Calculated properties

Formula	Symmetry	System	measured	Method	Remark	Result
YAl3N4	Cm	on the lattice of InAl3N4	-	GGA-PBEsol	without LO-TO splitting	top zone-centre optical mode 756 cm⁻¹
Li2Nb3S6Te	Amm2	-	-	GGA-PBEsol	-	theoretical density 4.431 g/cm^3; ⟨d_NN⟩ 2.471 Å; length of lattice vector a 8.140 Å; b 9.873 Å; c-axis length 5.713 Å; mean Li-site bond distance (CN = 2) 2.501 Å
1T-platinum disulfide	-	fixed PtSe2 cell	-	HSEsol	-	theoretical direct band gap 1.079 eV
AsIn2N	P3m1, No. 156	under biaxial strain of +1.5% in the (0001) plane	-	PET-OMat-S (machine-learned potential)	-	strain energy 3.107 meV per atom; ⟨σ_∥⟩ (tension positive) 1.486 GPa
Cd4S2SeTe	Pmmm, No. 47	-	-	PET-OMAD-S (machine-learned potential)	-	volume per atom 22.3 Å³/atom
dimanganese phosphide (Mn2P)	P-62m, No. 189	-	ordered moment = 0.84 μB (powder, for Mn, neutron diffraction)	AM05	-	near-Fermi-level density of states (DOS, window half-width ≈ 0.2 eV) 0.899 states/eV per atom; DOS spin polarization near E_F 44.79 %; maximum spin magnetic moment on a single atom 2.551 μB
La5O9Y	P3m1, No. 156	+1.5% (11-20) biaxial strain, out-of-plane dimension fixed	-	GGA-PBE	-	⟨d_NN⟩ 2.419 Å; shortest Y nearest-neighbour distance 2.246 Å; maximum distance from Y to its first-shell neighbors 2.325 Å
Bi5GaIn4	R3m, No. 160	+2.25% (0001) biaxial strain, out-of-plane dimension fixed	-	PBE+D4	doubtful	near-Fermi-level density of states (DOS, window half-width ≈ 0.2 eV) 0.153 states/eV per atom
NbW2	Fmmm	-	-	GGA-PBEsol	-	volume per atom 16.2 Å³/atom
GeN4Si2	P21/m, No. 11	-	-	DFT-LDA	-	hole effective mass (harmonic mean over directions) 1.126 mₑ
cubic cesium lead fluoride	-	+0.5% uniaxial strain parallel to [111]	-	MACE-MPA-0 (machine-learned potential)	-	strain energy 0.055 meV per atom; uniaxial stress (tension positive) 0.147 GPa
cubic antimony trioxide	-	under biaxial strain of +0.5% in the (001) plane	-	rev-vdW-DF2	-	strain energy 0.029 meV per atom; ⟨σ_∥⟩ (tension positive) 0.249 GPa
AsIn2P	P-4m2, No. 115	under +2.25% shear between [001] and [100]	-	r²SCAN	without LO-TO splitting	top zone-centre optical mode 300 cm⁻¹
B1 mercury telluride	-	-	HgTe (F-43m): volume = 33.70 Å³/atom (diffraction)	PET-OMAD-S (machine-learned potential)	-	volume per atom 27.0 Å³/atom
CaCrLu2O6	R-3, No. 148	-	-	LAK	-	net magnetization 0.20 μB per atom
indium monoselenide (InSe)	-	2D sheet, biaxial in-plane strain ε = +1.5%	-	GGA-PBE	-	electron band mass 0.18 mₑ